Computed values

Crystal & Space group & Case & Method & Remark & Result & expt. \\
\hline
sulvanite-type Cu3TaS4 & - & - & DFT (PBEsol) & - & electron effective mass 1.24 electron masses & - \\
Ti4Fe2O & C2/m & +1.5% biaxial strain in the (001) plane & DFT (PBE) & doubtful & volume 13.5 Å³ per atom & unstrained Ti4Fe2O (Fd-3m): volume = 12.82 Å³/atom (diffraction) \\
Cd3Mn2Te5 & R-3m, No. 166 & FM & DFT (PBEsol) & - & volume 25.3 Å³ per atom & - \\
Al3NP2 & P3m1, No. 156 & - & PET-MAD-S 1.6 (machine-learned potential) & without LO-TO splitting & highest zone-center phonon 691 cm⁻¹ & - \\
Ti3Ta2Al11 & P4mm, No. 99 & - & PET-OMAD-S (machine-learned potential) & without LO-TO splitting & highest zone-center phonon 347 cm⁻¹ & - \\
ordered Sn0.25Ge0.125Si0.625 & Cm, No. 8 & +2% [100] uniaxial strain, lateral dimensions fixed & DFT (PBEsol) & - & mean distance to the nearest neighbour 2.450 Å; shortest distance from Si to its first shell of neighbours 2.391 Å; longest distance from Si to its first shell of neighbours 2.592 Å & - \\
SiC & Pm, No. 6 & - & PBEsol+SOC & - & density of states within about 0.2 eV of the Fermi level 0.192 states/eV per atom & - \\
Ho2Ni12As7 & P-6, No. 174 & - & DFT (PBE) & - & formation energy -0.53 eV per atom & - \\
Na3VAs2Cl2 & Fmm2 & at 0.5 GPa & AM05 & - & hole mass (harmonic mean over directions) 0.404 m_e & - \\
theta-Al2O3 & C2/m & +2% uniaxial strain along [001], other dimensions held & DFT (PBE) & - & hole mass (harmonic mean over directions) 4.375 m_e; energy relative to the unstrained cell 4.294 meV/atom; uniaxial stress, positive in tension 7.026 GPa & - \\
HfZrSn2O8 & C2/m, No. 12 & - & MACE-MPA-0 (machine-learned potential) & without LO-TO splitting & highest zone-center phonon 721 cm⁻¹ & - \\
L12 Fe3Pt & - & pressurized to 12 GPa & DFT (r2SCAN) & - & density of states within about 0.2 eV of the Fermi level 0.946 states/eV per atom; spin polarisation near the Fermi level -69.88 %; largest spin moment on one atom 2.960 μB & Fe3Pt (ordered fcc, Pm-3m) at ambient pressure: ordered moment = 2.7 μB (for Fe) \\